Calculated properties

Calculations on the (110) surface of MoFe2Al [Fm-3m] (10.2 Å film) with PBEsol (remark: not the ground state) yield a net moment of 0.1 μB per atom. With OFR2, we obtain for Co₃In₂O₈ [C2/m, no. 12] a net moment of 0.1 μB per atom. Calculations on the (0 0 1) face of Ca₂RhF₈ [C2/m, no. 12] (8.5 Å slab) with PBEsol yield a net moment of 0.1 μB per atom. With PBEsol+U, we obtain for MnHfF₆ [R3̄, no. 148] a net moment of 0.6 μB per atom. With N12, we obtain for Ba4HfSnRu2O12 [R-3m] a net moment of 0.2 μB per atom. With PBEsol, we obtain for the (110) surface of TaMn2Si [Fm-3m] (4.1 Å film) a net moment of 0.7 μB per atom. With optPBE-vdW, we obtain for Ni3AgC [Pm-3m] a net moment of 0.1 μB per atom. Calculations on Mn₂Si₃Ge [Amm2, no. 38] with HSE12s yield a net moment of 0.7 μB per atom. With PBEsol, we obtain for Fe₃Pd₅ [P4/mmm, no. 123] a net moment of 1.3 μB per atom. Calculations on the (1 0 0) face of Fe₇Si [I4/mmm, no. 139] (7.9 Å slab) with HISS yield a net moment of 2.4 μB per atom. With AM05, we obtain for TaRuCoGa [F-43m] a net moment of 0.2 μB per atom. Calculations on a (010)-oriented slab of Co₂Pt₂NiAl (film thickness ~7 Å, plane indexed on the ordered lattice, Cu replacing the outermost Al atoms) with HISS yield a net moment of 0.9 μB per atom. With MGGAC, we obtain for LiNbO3-type TiNiO₃ (remark: not the ground state) a net moment of 0.4 μB per atom. In the lab, TiNiO3 (R-3) shows a saturation moment per atom of 0.446 μB (in a saturating field, 1.5 K, pulsed-field magnetisation). With PBEsol, we obtain for the (1 1 0) face of TiVO₄ [Pmma, no. 51] (6.6 Å slab) a net moment of 0.2 μB per atom. With PBEsol, we obtain for the (101̄1) face of Mn₂Te₃ [P6₃/mcm, no. 193] (8.1 Å slab) a net moment of 1.3 μB per atom. Calculations on a (10-10) film of VIrGa (about 12 Å thick (on the ordered crystal's own axes), with Al for the outermost Ga) with PBEsol yield a net moment of 0.1 μB per atom. Calculations on the (1 1 0) face of FePt₂ [I4/mmm, no. 139] (9.6 Å slab) with r2SCAN yield a net moment of 1.4 μB per atom. Calculations on the (0 0 1) face of TiMnO₄ [P2/c, no. 13] (4.9 Å slab) with HISS (remark: not the ground state) yield a net moment of 0.5 μB per atom. With r2SCAN, we obtain for the (1 0 0) face of LaCuCoP₂ [I4̄m2, no. 119] (5.9 Å slab) a net moment of 0.1 μB per atom. With r²SCAN+D3(BJ), we obtain for Ti6WO12 [R-3] a net moment of 0.3 μB per atom. With r2SCAN, we obtain for the (0 1 0) face of RhNiCu₂ [C2/m, no. 12] (6.4 Å slab) a net moment of 0.4 μB per atom. Calculations on the (10-10) surface of LaVN2 [P3121] (6.4 Å film) with r2SCAN yield a net moment of 0.4 μB per atom. With r2SCAN, we obtain for FeCo₅ [P4/mmm, no. 123] a net moment of 1.9 μB per atom. With TM, we obtain for the (1 0 0) face of V₂MnPd₆ [C2/m, no. 12] (8.1 Å slab) a net moment of 0.9 μB per atom.